CaSr2BN3 [P4/mmm] by MACE-MPA-0 (machine-learned potential) (remark: without LO-TO splitting) => highest optical phonon frequency at Γ 1688 cm⁻¹
MnNiSeS [Pmm2], +2% uniaxial strain along [010], other dimensions held by HSE06 => calculated energy band gap 0.0 eV
AgLi2Cl [Cmcm] by GAM => density of states within about 0.2 eV of the Fermi energy 0.145 states/eV per atom
SnSrF6 [R-3m] by HSE06 (remark: doubtful: it includes the strain energy of another functional's geometry) => E_form -3.1 eV per atom
SnCuO3 [R-3] by PBEsol => E_form -1.2 eV per atom
GaNa3Te4 [I-42m] by PET-OMat-S (machine-learned potential) (remark: doubtful: it relaxed to a cell whose proportions differ from the given one's by over 8%) => min. optical phonon freq. at Γ (imag. as negative) -56.19 cm⁻¹
AuPbSb [F-43m] by MS2 => average volume per atom 26 Å³/atom
Sn4CuCo3 [P3m1] by PBEsol+DMFT => calculated energy band gap 0.0 eV
Zr3SSe3Te2 [P3m1], ε_biax = +1.2% in the (0001) plane by r2SCAN+D3(BJ) => (0001) out-of-plane strain -0.654 %
Zr2PdNi3Al2 [P3m1] by EAM (force field) => min. optical phonon freq. at Γ (imag. as negative) 82.84 cm⁻¹
Ca2SeF2 [P-3m1], on the lattice of Ca2SF2 by r²SCAN => electron effective mass 0.64 mₑ
CdSiO3 [P21/c], +1% uniaxial strain along [010] by r²SCAN => average volume per atom 13 Å³/atom; vs lab value: unstrained CdSiO3 (P21/c): volume 12.62 Å³/atom (293 K, diffraction)
γ-Li3PO4, ε_biax = +2% in the (010) plane by r²SCAN => unit-cell parameter a 10.65 Å, b 5.993 Å, unit-cell edge length c 5.004 Å, density 2.408 g/cc, avg. NN distance rNN 1.693 Å, d_min(O–first shell) 1.544 Å; vs lab value: Li3PO4 (Pnma): a = 10.53, b = 6.12, c = 4.93 Å (diffraction, on the paper's own axes); unstrained Li3PO4 (orthorhombic (S1_2), Pnma): density 2.45 g/cm³
Zr2PtS3Se3 [R3] by MACE-MPA-0+D3(BJ) (machine-learned potential) (remark: without LO-TO splitting) => highest optical phonon frequency at Γ 285 cm⁻¹
chalcopyrite CuBSe2, 12 GPa by SCAN => average volume per atom 15 Å³/atom
Sn2Zn3Se3Te2 [R-3m] by PET-MAD-S 1.6 (machine-learned potential) => average volume per atom 24 Å³/atom
Lu3CaSe4 [Cmmm] by HSE06 => calculated energy band gap 0.0 eV
TiW3C2Ge2 [P3m1] by PET-MAD-S 1.6 (machine-learned potential) => K0 186 GPa
In3YLa2Te6 [C2/m] by SevenNet-0 (machine-learned potential) => K0 27 GPa
hexagonal Laves phase Mn2Co3Ge [P63/mmc], -1.5% biaxial strain in the (11-20) plane by r²SCAN => average volume per atom 13 Å³/atom
Co2N [P42/mnm] by LDA => average volume per atom 9 Å³/atom; vs lab value: Co2N (Pnnm): volume 9.52 Å³/atom (diffraction)
CuScF6 [R-3m] by HSE06 => net magnetic moment μ 0.2 μB/atom
CdSrSSe [R3m] by r²SCAN => direction-averaged hole mass mh (harmonic mean) 0.576 mₑ, Hill-averaged shear modulus GH 21.07 GPa, Young's modulus E in the Hill approximation 56.50 GPa, second-order elastic constant C11 89.26 GPa, second-order elastic constant C12 50.76 GPa
Pt2SnV2S10 [Cm] by r2SCAN+D3(BJ) => average volume per atom 19 Å³/atom
SiSe2 [C2221] by HSE06 => calculated minimum direct energy gap 2.897 eV
AuNi2Pd9 [P4/mmm] by PET-OMat-S (machine-learned potential) (remark: without LO-TO splitting) => highest optical phonon frequency at Γ 216 cm⁻¹
C4Cl4S3 [P-1], 3 GPa by EV93 => electron effective mass 1.44 mₑ
InSc2YC [P4/mmm] by r²SCAN => second-order elastic constant C33 214.6 GPa, second-order elastic constant C44 72.09 GPa, Voigt-Reuss-Hill Poisson ratio ν_VRH 0.173, longitudinal sound velocity vl (polycrystalline) 6.389 km/s, transverse elastic wave velocity in the polycrystal 4.019 km/s, ΘD (elastic) 481.6 K
NiPt6CoMn [Fmm2] by PET-OMat-S (machine-learned potential) => E_form -0.2 eV per atom
EuI2 [Pnma] by CHGNet 0.3.0 (machine-learned potential) => Hill-averaged shear modulus GH 4.32 GPa, Young's modulus E in the Hill approximation 11.73 GPa, Voigt-Reuss-Hill Poisson ratio ν_VRH 0.356, longitudinal sound velocity vl (polycrystalline) 1.940 km/s, transverse elastic wave velocity in the polycrystal 0.916 km/s, ΘD (elastic) 87.21 K
RhMnP [P-62m] by LDA => density of states within about 0.2 eV of the Fermi energy 0.465 states/eV per atom, electron spin polarization in an energy window around EF -61.15 %, highest spin moment of any atom 3.193 Bohr magnetons
In3GaSe3S [R3m], +3.6% shear strain between [11-20] and [0001] by vdW-DF2 => direction-averaged hole mass mh (harmonic mean) 0.134 mₑ